With PET-OMat-S+D3(BJ) (machine-learned potential), we obtain for ordered MgS0.5Se0.5 (P-4m2, tetragonal) a polycrystalline shear modulus in the Voigt-Reuss-Hill approximation of 16.02 GPa, a Young's modulus E in the Hill approximation of 43.70 GPa, a second-order elastic constant C11 of 80.94 GPa, a second-order elastic constant C12 of 32.75 GPa, a second-order elastic constant C13 of 47.39 GPa and a second-order elastic constant C33 of 65.32 GPa.
Calculations on WCS (C2/m, monoclinic) (7.5 GPa) with r2SCAN yield a length of lattice vector a of 8.283 angstrom, a b of 3.061 angstrom, a lattice constant c of 6.451 angstrom, a ρ of 10.94 g/cm3, an average nearest-neighbour interatomic distance of 2.056 angstrom and a shortest bond length from W to its first coordination sphere of 2.174 angstrom.
In experiments on unstrained PbTiO3 (tetragonal perovskite, P4mm), the highest zone-centre phonon is 626.8 cm⁻¹ (ceramic, 300 K, unpolarised Raman). With PBEsol, we obtain for tetragonal lead(II) titanate (P4mm, tetragonal) (under biaxial strain of +3.6% in the (100) plane, other dimensions fixed) (remark: without LO-TO splitting) a highest optical phonon frequency at Γ of 708 cm-1.
Calculations on GaAl7N4P4 (Pm, monoclinic) (6 GPa) with PBEsol yield a maximum first-shell bond length around phosphorus of 2.413 angstrom and a dilatation ΔV/V of -4.588 %.